{"compound": "Cs2KNaOAt2", "space_group": "Immm", "method": "PBEsol", "remark": "doubtful: the cell and its end members may not have kept one structure", "ΔH_mix relative to Cs2Na2OAt2 (I4/mmm) and Cs2K2OAt2 (I4/mmm) [meV atom⁻¹]": -1.602}
{"compound": "Ba4RhAsBr2", "space_group": "P2/m", "method": "PBEsol", "Voigt–Reuss–Hill shear modulus [GPa]": 15.87, "Young's modulus E in the Hill approximation [GPa]": 40.56, "VRH Poisson's ratio": 0.278, "longitudinal wave speed cL in a polycrystal [km/s]": 3.144, "S-wave velocity of the polycrystalline material [km/s]": 1.744, "Debye temperature from elastic constants [K]": 176.3}
{"compound": "NiCu4", "space_group": "I4/m", "system": "(001) in-plane biaxial strain of +2.4%", "method": "r2SCAN+rVV10", "calculated band-gap energy [eV]": 0.00, "observed": "unstrained Cu0.8Ni0.2 (alloy): band gap = 0 eV (metallic, no gap)"}
{"compound": "K2Zn2AsSb", "space_group": "P-6m2", "method": "r2SCAN", "lattice constant a [Å]": 4.384, "lattice constant c [Å]": 10.38, "ρ_calc [g/cm3]": 3.899, "nearest-neighbor distance averaged over all atoms [Å]": 2.875}
{"compound": "MnCo5P", "space_group": "P4/mmm", "method": "PET-OMat-S (machine-learned potential)", "wavenumber of the lowest-lying optical phonon at the Brillouin zone centre (negative if imaginary) [1/cm]": 174.7}
{"compound": "ZnSe (zinc(II) selenide)", "system": "uniaxial strain ε = +2.25% along [110]", "method": "PBEsol", "atomic volume [Å3/atom]": 22.5, "observed": "unstrained ZnSe (F-43m): volume = 22.55 Å³/atom (diffraction)"}
{"compound": "Mg2Pb5S4Se3", "space_group": "R3m", "method": "PET-OMat-S (machine-learned potential)", "bulk modulus K [GPa]": 51}
{"compound": "Cd2SSe", "space_group": "R3m", "system": "(0001) in-plane biaxial strain of +1.5%", "method": "HSEsol", "calculated minimum direct band gap [eV]": 1.492}